r²SCAN run on C2WZr(11-20) surface (P-6m2), thickness t = 6.1 Å (remark: doubtful) finished: density of states within about 0.2 eV of the Fermi energy = 0.325 states/eV per atom
GGA-PBEsol run on Hf7ZrC4N4 (Fmm2), neutral C vacancy (site 1 of 2), 32-atom cell, from the pure elements finished: defect formation energy = 2.0 eV
DFT-LDA run on zinc blende SeZn (F-43m), In at the Zn position, site fraction 1/16 (remark: doubtful) finished: total spin moment per cell = 0.907 μ_B
PBE+D3(BJ) run on S3Se3TaY (Pm) finished: formation energy referenced to the Pm phases of YTaS6 and YTaSe6 = 18.32 meV/atom
GGA-PBE run on PtNiGe2 (P21/m), (010) surface, 3.6 Å film finished: E_vac − E_F = 4.9 eV
GGA-PBE run on AlInN2 (P3m1) finished: theoretical bandgap = 1.0 eV; vs experiment: Al0.5In0.5N (alloy, wurtzite, P63mc): optical gap = 2.56 eV (film, sputtered on sapphire, degenerate n-type 10^20-10^21 cm-3, Burstein-Moss shifted)
DFT-LDA run on IrW, (100)-cut slab, thickness of about 11 Å, with substitution of the outermost Ir by Rh finished: E_vac − E_F = 5.1 eV
DFT-LDA run on 1T-IrTe2, neutral Te-site vacancy, iridium-rich, 27 atoms/cell (remark: doubtful: it includes the strain energy of another functional's geometry) finished: defect formation energy = 2.9 eV
rigid-ion Morse (force field) run on MgO(110) surface (Fm-3m), thickness t = 8.9 Å finished: surface energy per unit area = 2.0 J m⁻²; vs experiment: MgO (Fm-3m): mean surface energy = 1 J/m² (298 K, in vacuum)
GGA-PBE run on Ba2Sb(100) surface (I4/mmm), thickness t = 5.3 Å finished: E_vac − E_F = 2.0 eV
GGA-PBEsol run on hexagonal MoP(11-20) surface, thickness t = 8.0 Å (remark: doubtful: it includes the strain energy of another functional's geometry) finished: surface energy per unit area = 2.8 J m⁻²
r²SCAN run on KCrO2 (C2/m), neutral H interstitial, 32-atom cell finished: total spin moment per cell = 1 μ_B
DFT-LDA run on Ge2SeTe(010) surface (Cm), thickness t = 8.1 Å finished: electron affinity (EA) = 4.4 eV
r²SCAN run on HfO4Ti (C2/m) (remark: doubtful: it includes the strain energy of another functional's geometry) finished: formation energy from the elements = -3.5 eV/atom; vs experiment: HfO4Ti (orthorhombic alpha-PbO2 type, disordered, Pbcn): formation enthalpy = -2034 kJ/mol (powder, 298 K, oxide-melt solution calorimetry with tabulated oxide enthalpies)
PBE+D3(BJ) run on Cl3Y (C2/m) (remark: doubtful) finished: electron effective mass = 1.20 mₑ
vdW-DF run on AlGaN2 (P3m1) (remark: doubtful: it includes the strain energy of another functional's geometry) finished: formation energy from the elements = -1.1 eV/atom
DFT-LDA run on YInSiGeO7 (P1) finished: directionally averaged hole effective mass (harmonic mean) = 1.624 mₑ, formation energy referenced to the C2 phases of YInSi2O7 and YInGe2O7 = 7.881 meV/atom
WC run on SiGe5C6 (P31m) finished: directionally averaged hole effective mass (harmonic mean) = 0.448 mₑ
GGA-PBE run on AlN4Sc2Y (R3m) finished: volume per atom = 12 A^3/atom
GGA-PBE run on CoSiTi (P-62m), Ge at the Si position (next to 6 Co and 3 Ti), Ge doping level: 16.7% finished: density of states within about 0.4 eV of the Fermi energy = 0.736 states/eV per atom
HSEsol run on HfO6PbSrTi (I-4) (remark: doubtful: it includes the strain energy of another functional's geometry) finished: formation energy referenced to the I4/m phases of Sr2HfTiO6 and Pb2HfTiO6 = -0.673 meV/atom
r²SCAN run on RhZr2 (I4/mcm), Au at the Rh position, site fraction 1/8 finished: density of states within about 0.4 eV of the Fermi energy = 1.186 states/eV per atom
GGA-PBE run on GeHf2N4 (Imma) finished: formation energy from the elements = -0.9 eV/atom
r²SCAN run on YScAl4N6 (Cm), C substituting for N (next to 3 Al and 1 Sc), 1 in 18 finished: lattice parameter a = 5.716 angstrom, lattice parameter b = 9.968 angstrom, cell length c = 5.092 angstrom, mean distance between the dopant and its 4 nearest neighbours = 2.030 angstrom, atomic volume change ΔΩ/Ω_0 = 0.919 %